Benchmark for TlFe3Te3 (P63/m)

Volume
- lab: 22.84 Å³/atom (diffraction)
- calculated, DFT (PBEsol): 21.64 Å³/atom
- calculated, PET-OMat-S (machine-learned potential): 24.21 Å³/atom
- calculated, r2SCAN meta-GGA: 23.5 Å³/atom
- calculated, DFT-LDA: 21.42 Å³/atom
- calculated, r2SCAN+rVV10: 22.55 Å³/atom
- calculated, SevenNet-l3i5 (machine-learned potential): 23.72 Å³/atom
- calculated, CHGNet 0.3.0 (machine-learned potential): 23.93 Å³/atom
- calculated, DFT (PBE): 23.54 Å³/atom

Lattice constant c
- lab: 4.223 Å (diffraction)
- calculated, DFT (PBEsol): 4.146 Å
- calculated, DFT (PBE): 4.249 Å

Lattice constant a
- lab: 9.35 Å (diffraction)
- calculated, DFT (PBE): 9.464 Å
- calculated, DFT (PBEsol): 9.186 Å